## ordered Mg0.5Cd0.5S0.5Se0.5 (space group No. 156)
vdW-DF-cx results
theoretical direct gap Eg,dir: 1.500 eV

## ordered SnS0.5Se1.5 (space group No. 156)
HSEsol results
theoretical direct gap Eg,dir: 1.498 eV

## Tl3NbSe4 (space group No. 217)
r2SCANh results
theoretical direct gap Eg,dir: 2.644 eV

## ordered WS1.5Se0.5 (space group No. 10)
PBE+D3(BJ) results
theoretical direct gap Eg,dir: 1.337 eV

## Hf2ZrS6, atomically thin sheet
DFT (PBE) results
theoretical direct gap Eg,dir: 1.260 eV

## Cs5RbBr6 (space group P2/m), -2.4% uniaxial strain along [100]
HSE06+D3(BJ) results
theoretical direct gap Eg,dir: 5.393 eV

## 2H-GaP
GW (G₀W₀@PBE) results
theoretical direct gap Eg,dir: 2.018 eV
experiment: GaP (P63mc): band gap = 2.19 eV (nanostructure, film, 10 K, photoluminescence excitation)

## ordered Ba0.5Sr0.5ZrO3 (space group No. 38), +2.4% strain along [001], no Poisson relaxation
HSE06 hybrid DFT results
theoretical direct gap Eg,dir: 5.120 eV

## AlN (space group P-6m2)
PBEsol+D3(BJ) results
remark: doubtful: the gap is so narrow that the bands may be crossed or inverted
theoretical direct gap Eg,dir: 1.486 eV
experiment: AlN (F-43m): smallest direct gap = 5.93 eV (film, spectroscopic ellipsometry)

## alpha-Si3N4 (space group No. 159)
PBE0@PBE results
theoretical direct gap Eg,dir: 6.937 eV
experiment: optical gap = 5.6 eV (powder, diffuse reflectance edge)

## Pb3S2Se (space group P-3m1), -0.75% uniaxial strain along [11-20]
HSE06@PBE results
theoretical direct gap Eg,dir: 0.578 eV

## NbCl4 (space group C2/m), at 2 GPa
HSE06@PBE results
theoretical direct gap Eg,dir: 1.912 eV

## Pb2SnO4 (space group No. 135), +1.2% isotropic strain within the (100) plane
PBEsol0 results
theoretical direct gap Eg,dir: 3.819 eV

## PbB2SiO6 (space group No. 148)
DFT (PBE) results
theoretical direct gap Eg,dir: 4.625 eV

## AlBN2 (space group No. 25)
PBE0 results
theoretical direct gap Eg,dir: 4.979 eV

## cubic SrCl2
GW (G₀W₀@PBE) results
theoretical direct gap Eg,dir: 7.891 eV
experiment: band gap = 7.5 eV (Cl K and L2)